Computed values

## ordered PdSe<sub>0.5</sub>S<sub>1.5</sub> (P2<sub>1</sub>)
r2SCAN+rVV10 results
mean atomic volume: 19.9 Å³/atom

## CoNa4O4 (Cmcm)
r2SCAN+U results
volumetric mass density: 2.90 g/cm3
measured: CoNa4O4 (triclinic, P-1): density 2.87 g/cm³ (directly measured, not X-ray density)

## Be<sub>3</sub>FeW<sub>2</sub> (P6<sub>3</sub>/mmc)
GGA-PBE results
mean atomic volume: 10.9 Å³/atom

## AgMgF5 (P-1)
r²SCAN results
volumetric mass density: 4.04 g/cm3
decomposition energy (negative if stable): 21 meV/atom
cohesive energy (E<sub>coh</sub>): 3.57 eV/atom

## K2Cu2TiSe4 (P42/mcm)
GGA-PBE results
formation energy from the elements: -0.96 eV/atom

## Sn<sub>5</sub>Rh<sub>3</sub>Y<sub>2</sub> (Cmc2<sub>1</sub>)
r²SCAN results
mean atomic volume: 21.0 Å³/atom
measured: volume 20.57 Å³/atom (diffraction)

## BeSnF4 (P21/m)
rev-vdW-DF2 results
mean atomic volume: 14.5 Å³/atom

## Ba<sub>3</sub>SiO<sub>3</sub> (I-42m)
r²SCAN results
net magnetic moment μ: 0.00 μB/atom